We ran PBEsol on B2 TiRu in Pm3̄m, no. 221 and found that its D(E) averaged from about 0.2 eV below to about 0.2 eV above EF is 0.253 states/eV per atom, its average vF is 7.357 10⁵ m/s, its modulus of rigidity (Hill average) is 116.3 GPa, its modulus of elasticity (Hill average) is 299.2 GPa, its elastic stiffness c11 is 449.8 GPa and its elastic stiffness c12 is 126.2 GPa.
When ε-ZrH₂ in I4/mmm, no. 139 (pressurized to 8 GPa) is calculated with PBEsol, the D(E) averaged from about 0.2 eV below to about 0.2 eV above EF is 0.169 states/eV per atom, the average vF is 4.983 10⁵ m/s, the Drude plasma energy ħω_p averaged over directions is 3.926 eV, the bare in-plane plasma frequency ωp,ab is 3.871 eV, the ħω_p,c is 4.034 eV and the directionally averaged resistivity–mean free path product is 19.13 10⁻¹⁶ Ω m².
We ran r2SCAN on D022 TiAl₃ and found that its D(E) averaged from about 0.2 eV below to about 0.2 eV above EF is 0.407 states/eV per atom and its average vF is 4.975 10⁵ m/s.
When Ni₃Hf₂S₂ in R3̄m, no. 166 is calculated with PBE, the D(E) averaged from about 0.2 eV below to about 0.2 eV above EF is 0.699 states/eV per atom.
We ran LDA on TiNb₂ in P3̄m1, no. 164 (lattice parameters set to TiW₂ values) and found that its D(E) averaged from about 0.2 eV below to about 0.2 eV above EF is 1.309 states/eV per atom and its average vF is 2.990 10⁵ m/s.
When Ti₂HfC₂N in I4mm, no. 107 is calculated with PBEsol, the D(E) averaged from about 0.2 eV below to about 0.2 eV above EF is 0.261 states/eV per atom, the modulus of rigidity (Hill average) is 199.6 GPa, the modulus of elasticity (Hill average) is 478.3 GPa, the elastic stiffness c11 is 510.9 GPa, the elastic stiffness c12 is 152.7 GPa and the elastic stiffness c13 is 114.6 GPa.
When bct Sn in I4/mmm, no. 139 is calculated with r2SCAN, the D(E) averaged from about 0.2 eV below to about 0.2 eV above EF is 0.519 states/eV per atom, the average vF is 15.96 10⁵ m/s, the Drude plasma energy ħω_p averaged over directions is 11.54 eV, the bare in-plane plasma frequency ωp,ab is 11.84 eV, the ħω_p,c is 10.91 eV and the directionally averaged resistivity–mean free path product is 6.097 10⁻¹⁶ Ω m².
When AlB2-type ZrB₂ (-0.5% biaxial strain parallel to (101̄0)) is calculated with PBE, the D(E) averaged from about 0.2 eV below to about 0.2 eV above EF is 0.103 states/eV per atom.
We ran PBEsol on LuPd₂Sn in Fm3̄m, no. 225 and found that its D(E) averaged from about 0.2 eV below to about 0.2 eV above EF is 0.438 states/eV per atom, its average vF is 5.716 10⁵ m/s, its modulus of rigidity (Hill average) is 31.87 GPa, its modulus of elasticity (Hill average) is 88.55 GPa, its elastic stiffness c11 is 155.4 GPa and its elastic stiffness c12 is 121.6 GPa.
We ran RPBE on Ge (pressurized to 4 GPa) and found that its D(E) averaged from about 0.2 eV below to about 0.2 eV above EF is 0.011 states/eV per atom.
We ran PBE on Ti2Ag in I4/mmm (+3% biaxial strain in the (001) plane) and found that its D(E) averaged from about 0.2 eV below to about 0.2 eV above EF is 0.555 states/eV per atom, its average vF is 3.686 10⁵ m/s, its Drude plasma energy ħω_p averaged over directions is 3.612 eV, its bare in-plane plasma frequency ωp,ab is 3.325 eV, its ħω_p,c is 4.128 eV and its directionally averaged resistivity–mean free path product is 15.99 10⁻¹⁶ Ω m².
When RuIrPtCu in P3m1, no. 156 is calculated with r2SCAN, the D(E) averaged from about 0.2 eV below to about 0.2 eV above EF is 0.968 states/eV per atom, the average vF is 4.244 10⁵ m/s, the modulus of rigidity (Hill average) is 102.5 GPa, the modulus of elasticity (Hill average) is 272.7 GPa, the elastic stiffness c11 is 490.4 GPa and the elastic stiffness c12 is 178.8 GPa.
When TiWVC in P6₃mc, no. 186 is calculated with LDA, the D(E) averaged from about 0.2 eV below to about 0.2 eV above EF is 1.064 states/eV per atom.
As measured, Mo (Im-3m) has a product of resistivity and mean free path of 6.2 10⁻¹⁶ Ω m² (film, 295 K, by Fuchs' model, Fuchs-Sondheimer fit of resistivity against thickness). As measured, unstrained Mo (Im-3m) has a plasma energy of 7.5 eV. When Mo in Im-3m (+4.5% shear strain between [001] and [110]) is calculated with PBEsol, the D(E) averaged from about 0.2 eV below to about 0.2 eV above EF is 0.622 states/eV per atom, the average vF is 7.977 10⁵ m/s, the Drude plasma energy ħω_p averaged over directions is 8.807 eV, the directionally averaged resistivity–mean free path product is 5.885 10⁻¹⁶ Ω m² and the σ_shear is 5.065 GPa.
When TiN (Fm-3m) is measured, the plasma energy is 7 eV. When TiN is calculated with RPBE, the D(E) averaged from about 0.2 eV below to about 0.2 eV above EF is 0.405 states/eV per atom, the average vF is 7.292 10⁵ m/s, the Drude plasma energy ħω_p averaged over directions is 7.874 eV and the directionally averaged resistivity–mean free path product is 5.964 10⁻¹⁶ Ω m².
In experiments on unstrained In (I4/mmm), the plasma energy is 10.9 eV (unrestricted Drude plus two-Lorentz fit). We ran PBE+D4 on In in I4/mmm, no. 139 (+0.5% biaxial strain parallel to (110)) and found that its D(E) averaged from about 0.2 eV below to about 0.2 eV above EF is 0.453 states/eV per atom, its average vF is 14.87 10⁵ m/s, its Drude plasma energy ħω_p averaged over directions is 10.46 eV, its directionally averaged resistivity–mean free path product is 7.197 10⁻¹⁶ Ω m² and its mean in-plane stress σ∥ (positive = tensile) is 0.349 GPa.
When B2 MgAg is calculated with WC, the D(E) averaged from about 0.2 eV below to about 0.2 eV above EF is 0.279 states/eV per atom and the average vF is 12.87 10⁵ m/s.
When TaNb₂N₃ in P6̄2m, no. 189 is calculated with PBEsol (remark: doubtful), the D(E) averaged from about 0.2 eV below to about 0.2 eV above EF is 0.085 states/eV per atom.
When TiRhAl2 in P4/mmm is calculated with r2SCAN, the D(E) averaged from about 0.2 eV below to about 0.2 eV above EF is 0.677 states/eV per atom, the average vF is 4.051 10⁵ m/s, the modulus of rigidity (Hill average) is 73.52 GPa, the modulus of elasticity (Hill average) is 191.0 GPa, the elastic stiffness c11 is 224.7 GPa and the elastic stiffness c12 is 140.4 GPa.
When LaIn3 in Pm-3m is calculated with PBE, the D(E) averaged from about 0.2 eV below to about 0.2 eV above EF is 0.505 states/eV per atom.
We ran PBEsol on Ti2InGe in P63/mmc and found that its D(E) averaged from about 0.2 eV below to about 0.2 eV above EF is 0.625 states/eV per atom, its modulus of rigidity (Hill average) is 46.76 GPa, its modulus of elasticity (Hill average) is 120.6 GPa, its elastic stiffness c11 is 131.4 GPa, its elastic stiffness c12 is 65.60 GPa and its elastic stiffness c13 is 79.67 GPa.
We ran PBE on CaPb₃ in Pm3̄m, no. 221 (remark: doubtful) and found that its D(E) averaged from about 0.2 eV below to about 0.2 eV above EF is 0.383 states/eV per atom and its average vF is 4.858 10⁵ m/s.
When TiTaNb₂C₄ in I4̄m2, no. 119 is calculated with PBEsol, the D(E) averaged from about 0.2 eV below to about 0.2 eV above EF is 0.329 states/eV per atom, the modulus of rigidity (Hill average) is 227.9 GPa, the modulus of elasticity (Hill average) is 551.0 GPa, the elastic stiffness c11 is 716.2 GPa, the elastic stiffness c12 is 111.3 GPa and the elastic stiffness c13 is 117.0 GPa.
We ran PBEsol on HfTaN₂ in P3̄m1, no. 164 and found that its D(E) averaged from about 0.2 eV below to about 0.2 eV above EF is 0.405 states/eV per atom, its average vF is 4.968 10⁵ m/s, its Drude plasma energy ħω_p averaged over directions is 5.441 eV, its bare in-plane plasma frequency ωp,ab is 6.003 eV, its ħω_p,c is 4.092 eV and its directionally averaged resistivity–mean free path product is 9.847 10⁻¹⁶ Ω m².